When LiNaKSb [R3m] is calculated with PET-OMat-S (machine-learned potential), the volume is 33.5 Å³ per atom. When ordered Ga$_{0.25}$Al$_{0.75}$As$_{0.25}$Sb$_{0.75}$ [P3m1] is calculated with DFT-PBEsol, the volume is 27.5 Å³ per atom. We ran DFT-PBEsol on ZnNiBa$_{2}$As$_{2}$ [P-6m2] (remark: doubtful) and found that its resistivity at 300 K is 108.6 μΩ cm. When MnPd [P4/mmm] is calculated with DFT-r2SCAN, the volume is 14.9 Å³ per atom. In the lab, it shows a volume of 14.84 Å³/atom (diffraction). We ran r2SCAN+rVV10 on MAX-phase GaTa$_{2}$C and found that its volume is 14.0 Å³ per atom. We ran DFT-PBEsol on Rb$_{3}$KBrCl$_{3}$F$_{4}$ [Amm2] and found that its transverse speed of sound in a polycrystal is 1.629 km/s and its elastic Debye temperature is 187.8 K. We ran DFT-PBEsol on YSeCl [F-43m] and found that its refractive index at 193 nm is 1.911, its extinction coefficient at 193 nm is 1.391, its long-wavelength refractive index (mean over directions) is 2.473 and its birefringence (extraordinary less ordinary index) is 0.000. We ran DFT-PBEsol on TiZr$_{2}$SiO$_{8}$ [C222] and found that its energy of formation is -3.11 eV per atom. We ran PET-MAD-S 1.6 (machine-learned potential) on ordered K$_{0.5}$Na$_{0.5}$SnBi [P4mm] and found that its elastic constant C44 is 2.30 GPa, its Poisson's ratio (Hill average) is 0.433, its longitudinal speed of sound in a polycrystal is 1.997 km/s, its transverse speed of sound in a polycrystal is 0.685 km/s and its elastic Debye temperature is 69.28 K. When K4Ba4As3P [P-43m] is calculated with DFT-PBEsol (remark: doubtful), the mean electronic relative permittivity is 6.291 and the long-wavelength refractive index (mean over directions) is 2.508. We ran PET-OMat-S (machine-learned potential) on Nb$_{2}$Ti$_{2}$N$_{3}$ [I4/mmm] and found that its energy of formation is -1.35 eV per atom. We ran DFT-PBEsol on AlNb$_{2}$C [R3m] (remark: without LO-TO splitting) and found that its top optical phonon is 653 cm⁻¹.